formula; symmetry; system; functional; remark; computed energy band gap [eV]; experiment
orthorhombic ordered In0.25Ga0.75Sb; Amm2; at p = 2 GPa; PBE; -; 0.00; In0.25Ga0.75Sb (alloy, F-43m) at ambient pressure: band gap = 0.5 eV (polycrystal, 300 K, electrical and optical)
monoclinic ordered MoTe0.5S1.5; Cm; under uniaxial strain of +3% in the [001] direction, other dimensions fixed; PBE+D3(BJ); -; 0.53; -
rock-salt LiBr; Fm-3m; -; GW (G₀W₀@PBE); -; 7.37; band gap = 7.6 eV (NaCl structure)
trigonal ordered MgS0.5Te0.5; P3m1; (0001) in-plane biaxial strain of +2%; HSEsol; -; 2.50; -
monoclinic HfS2Se6Zr3; Pm; uniaxially strained by +1.5% along [010]; PBE+D3(BJ); -; 0.22; -
TiTaWVC2; Pm; +2.25% uniaxial strain along [100], other dimensions held; r2SCAN; -; 0.00; -
tetragonal calcium zinc oxide CaZn3O4; I-42m; uniaxially strained by +1% along [100]; GLLB-SC; -; 3.43; -
Ge5SiP6; -; sheet, +2.4% biaxial strain in its plane; PBE; -; 1.46; -
rhombohedral indium gallium arsenide InGa6As7; R3m; (11-20) in-plane biaxial strain of -0.8%; PBEsol; doubtful: the gap is so narrow that the bands may be crossed or inverted; 0.04; -
rhombohedral ordered Ge0.125Si0.875; R3m; (0001) in-plane biaxial strain of -0.8%; AM05; -; 0.40; -
TiNbO4; I-4m2; +4.5% uniaxial strain along [001]; PBEsol; -; 0.00; -
MgZn3O4; P-4m2; +4.5% uniaxial strain along [110], other dimensions held; PBE0+D3(BJ); -; 3.48; Mg0.25Zn0.75O (alloy, wurtzite, P63mc): band gap = 3.8 eV (film, 300 K, optical absorption)
rhombohedral platinum germanide PtGe; R-3m; -; PBEsol; -; 0.00; PtGe (Pnma): band gap = 0 eV (a metal, no gap)
Hf2ZrSiO8; P2; on the lattice of Hf2ZrTiO8; SCAN; -; 4.09; -
indium sulfide InS; -; 2D sheet, in the unit cell of InSe; HSE06@PBE; -; 1.71; -
orthorhombic BGa2P3; Imm2; -; WC; -; 0.74; -
tetragonal Rh-Ni-Cu compound RhNiCu; I4mm; +2% biaxial strain in (001), no Poisson relaxation; PBE; -; 0.00; -
trigonal ordered MgCl1.5Br0.5; P3m1; -; GW (G₀W₀@PBE); -; 7.19; -
MnP-type GeNi; -; shear strain of +4.5% between the [001] and [100] directions; LDA; -; 0.00; -
Al3P2As; P3m1; +1.5% biaxial strain in the (10-10) plane; HSE06@PBE; -; 1.86; -
CuAsCl4; C2/m; on the lattice of CuSbCl4; PBE+D3(BJ); doubtful: the gap is so narrow that the bands may be crossed or inverted; 0.10; -
moissanite-6H (CSi); -; -; PBE0@PBE; -; 3.61; band gap = 3.0 eV (6H, 300 K)
hexagonal Ba2Hf2Se3Te3; P-6m2; -; PBEsol; -; 0.00; -
monoclinic As2CrKS7; C2; -; PBE; -; 0.54; -